Q: What does GGA-PBE give for GaAl2N2As in I-4m2?
A: The cell volume per atom is 14.6 Å³ per atom.

Measurements on unstrained Cd (P63/mmc) find a volume of 21.59 Å³/atom (diffraction).
Q: What does PET-OMAD-S (machine-learned potential) give for hcp cadmium metal (-0.75% equibiaxial strain in (101̄0))?
A: The cell volume per atom is 20.8 Å³ per atom.

Task: estimate the GGA-PBEsol result for L12 HfAl3 in Pm-3m.
Answer: cell volume per atom 16.7 Å³ per atom

Task: estimate the GGA-PBEsol result for B₆Sb₅As in No. 8.
Answer: cell volume per atom 17.2 Å³ per atom